Simulation summary

Zn$_{4}$TaTi (Pmmm, orthorhombic); r2SCAN meta-GGA; average volume per atom: 15.0 Å³ per atom
Mo$_{5}$Ge$_{3}$ (I4/mcm, tetragonal); r2SCAN meta-GGA; average volume per atom: 15.0 Å³ per atom
Sc$_{4}$SiC$_{2}$S (P$\bar{6}$m2, hexagonal); r2SCAN meta-GGA; average volume per atom: 16.0 Å³ per atom
Zn$_{9}$Cu$_{2}$Zr$_{3}$ (Immm, orthorhombic); r2SCAN meta-GGA; average volume per atom: 15.4 Å³ per atom
SnCuF$_{6}$ (P$\bar{1}$, triclinic); r2SCAN meta-GGA; average volume per atom: 13.1 Å³ per atom; vs experimental value: volume 13.44 Å³/atom (diffraction)
Sr$_{7}$Ba (Fm$\bar{3}$m, cubic); r2SCAN meta-GGA; average volume per atom: 58.6 Å³ per atom
In$_{4}$Au$_{2}$Yb (P2$_{1}$/m, monoclinic); r2SCAN meta-GGA; average volume per atom: 22.9 Å³ per atom; vs experimental value: volume 22.67 Å³/atom (293 K, diffraction)
Zn$_{4}$RuLa (Pmma, orthorhombic); r2SCAN meta-GGA; average volume per atom: 18.3 Å³ per atom
Ca2Pd3ZnGa4 (P-4m2); r2SCAN meta-GGA; average volume per atom: 18.9 Å³ per atom
Li$_{6}$FeV$_{3}$P$_{6}$O$_{24}$ (P1, triclinic); r2SCAN+U; average volume per atom: 11.1 Å³ per atom
PuTlRb$_{2}$Cl$_{6}$ (P2$_{1}$/c, monoclinic); r2SCAN+rVV10; average volume per atom: 33.1 Å³ per atom
Sr3Ag2In3 (Cmcm); r2SCAN meta-GGA; average volume per atom: 29.6 Å³ per atom
SnV6O12 (R-3); r2SCAN+U; average volume per atom: 10.1 Å³ per atom
CsVHP3O10 (C2/c, no. 15); r2SCAN+U; average volume per atom: 14.1 Å³ per atom
Ni$_{7}$Y$_{3}$Ge$_{4}$ (C2/m, monoclinic); r2SCAN meta-GGA; average volume per atom: 15.1 Å³ per atom
Lu$_{2}$O$_{2}$Se (lutetium oxyselenide) (P6$_{3}$/mmc, hexagonal); r2SCAN meta-GGA; average volume per atom: 16.2 Å³ per atom
Zn$_{2}$CaK$_{2}$Se$_{4}$ (C2/m, monoclinic); r2SCAN+rVV10; average volume per atom: 26.2 Å³ per atom
AgRbCs$_{2}$F$_{6}$ (Fm$\bar{3}$m, cubic); r2SCAN meta-GGA; average volume per atom: 20.8 Å³ per atom
AlRh$_{6}$Sc$_{5}$ (Immm, orthorhombic); r2SCAN meta-GGA; average volume per atom: 15.9 Å³ per atom
C$_{33}$H$_{20}$ (I$\bar{4}$, tetragonal); r2SCAN+rVV10; average volume per atom: 10.5 Å³ per atom; vs experimental value: volume 11.39 Å³/atom (293 K, diffraction)
AlPd$_{2}$Y (P6$_{3}$/mmc, hexagonal); r2SCAN meta-GGA; average volume per atom: 18.7 Å³ per atom
CrHP$_{2}$O$_{7}$·7H$_{2}$O (P$\bar{1}$, triclinic); r2SCAN+U+rVV10; average volume per atom: 8.5 Å³ per atom; vs experimental value: volume 8.91 Å³/atom (diffraction)
FeZnCs$_{6}$O$_{5}$ (Cm, monoclinic); r2SCAN+U+rVV10; average volume per atom: 25.1 Å³ per atom
Ta$_{2}$PTe$_{2}$ (R$\bar{3}$m, rhombohedral); r2SCAN+rVV10; average volume per atom: 23.1 Å³ per atom